At the r²SCAN level, O2Si in I4_1/amd, #141 shows a modulus of rigidity (G) of 168 GPa and an E-modulus of 413 GPa. In experiments on O2Si (amorphous, fused silica), the Young's modulus is 72.4 GPa (298 K). In experiments on O2Si (amorphous, silica glass), the shear modulus is 31.2 GPa.
According to r²SCAN, Au4Hf5In3 in P-43m, #215 has a theoretical band gap of 0.00 eV.
At the r²SCAN+U level, Ni3O5V in C2/m, #12 shows a density ρ of 5.69 g cm⁻³ and a decomposition energy ΔEd (compound minus competing phases) of 26 meV atom⁻¹.
According to r²SCAN+rVV10, SV in P6_3/mmc, #194 has an average volume per atom of 15.5 Å³ per atom. In the lab, SV (P63/mmc) shows a volume of 14.21 Å³/atom (diffraction).
According to r²SCAN+U, VO2 in P4/nmm has a net magnetic moment μ of 0.00 μ_B/atom.
According to r²SCAN+rVV10, CO2Si2 in P2_1, #4 has a density ρ of 2.85 g cm⁻³, a decomposition energy ΔEd (compound minus competing phases) of 71 meV atom⁻¹ and an E_coh of 6.50 eV per atom.
According to r²SCAN, Co6SiTa6 in Cm, #8 has a density ρ of 13.82 g cm⁻³, a decomposition energy ΔEd (compound minus competing phases) of 67 meV atom⁻¹, an E_coh of 6.46 eV per atom and a density of states at the Fermi energy of 0.83 per eV per atom.
At the r²SCAN+rVV10 level, HfO6Sn2Zr in Pc, #7 shows an average volume per atom of 15.4 Å³ per atom.
At the r²SCAN+DMFT at 600 K with a fixed double counting, paramagnetic level, CrNi8V3 in Fmmm, #69 (double counting: fixed, bands: r2scan, kelvin: 600) shows a PM-state E_gap (DMFT) of 0.0 eV, a mass renormalisation factor within DMFT of 1.35, a DMFT Sommerfeld coefficient Cel/T per formula unit of 29.5 mJ/(mol K²), a maximum persistent local moment μ_loc (one Cartesian component, paramagnetic DMFT) of 0.44 μ_B and a largest instantaneous local magnetic moment along one axis from DMFT of 2.09 μ_B.
At the r²SCAN+U+rVV10 level, FeO6Sb2Sc in Pcc2, #27 shows a net magnetic moment μ of 0.00 μ_B/atom.
At the r²SCAN+rVV10 level, BiFNiO2 in Cc, #9 shows a theoretical band gap of 1.94 eV.
According to r²SCAN, AlITe2 in I2_12_12_1, #24 has a net magnetic moment μ of 0.00 μ_B/atom.
At the HSE level, CoGe3MnTe9Zn4 in Cm, #8 shows an average volume per atom of 29.0 Å³ per atom.
At the HSE level, PtWO4 in Cmcm (no spin) shows an E_f of -1.38 eV per atom.
At the r²SCAN level, GeIn2 in P-4m2, #115 shows an average volume per atom of 25.4 Å³ per atom.
At the r²SCAN+rVV10 level, Cu2HfRuS5 in P1, #1 (NM calculation) shows an average volume per atom of 17.6 Å³ per atom.
At the r²SCAN level, CoFe7Rh6 in R-3, #148 shows a net magnetic moment μ of 2.18 μ_B/atom.
At the r²SCAN+rVV10 level, Y2HgS4 in I-4m2 shows a net magnetic moment μ of 0.00 μ_B/atom.
According to r²SCAN+U, O3Ti2 in C2/m, #12 has a maximum local magnetic moment of 0.63 μ_B, a magnetic polarization J of 0.00 T and a lowest energy among non-FM spin configurations, referenced to FM of -42.9 meV per magnetic atom.
According to r²SCAN, Mo4N8NbZr3 in Pm, #6 has a density ρ of 8.25 g cm⁻³, a decomposition energy ΔEd (compound minus competing phases) of 48 meV atom⁻¹, an E_coh of 6.42 eV per atom and a density of states at the Fermi energy of 0.24 per eV per atom.
According to r²SCAN+rVV10, Cu2SnTaTe5 in C2, #5 has an E_f of -0.18 eV per atom.
According to r²SCAN, AuGeNbO5 in P3, #143 has an E_f of -1.87 eV per atom.
According to r²SCAN+U, Sr2YMnO5 in P-42m has a net magnetic moment μ of 0.00 μ_B/atom.
According to r²SCAN+rVV10, the (001) surface of Cs4ON10 in C2 (remark: perhaps lowered by a distortion) has a γ_surf of 0.30 J/m^2.
According to GGA-PBEsol, C2Sr in P-6m2, #187 has a theoretical band gap of 0.74 eV.
At the r²SCAN+rVV10 level, As2LaLi3 in P-3m1, #164 shows an average volume per atom of 19.1 Å³ per atom.
At the r²SCAN level, Ag5F14Fe3 in R-3m, #166 shows a theoretical smallest direct gap of 0.69 eV.
According to r²SCAN, AlLaSi2 in P3m1, #156 has a net magnetic moment μ of 0.00 μ_B/atom.
At the r²SCAN+rVV10 level, Se5Zr3 in C2/m, #12 shows a theoretical band gap of 0.00 eV.
At the r²SCAN+rVV10 level, CuInGe2P4 in Pc shows a net magnetic moment μ of 0.00 μ_B/atom.
At the r²SCAN level, a (001) slab of NiPPd5 in P4/mmm, #123 shows a γ_surf of 1.47 J/m^2.
At the r²SCAN+U level, CuGaMnO4Zn in I-4, #82 (remark: the magnetic order is undecided) shows a maximum local magnetic moment of 4.07 μ_B and a lowest energy among non-FM spin configurations, referenced to FM of 0.0 meV per magnetic atom.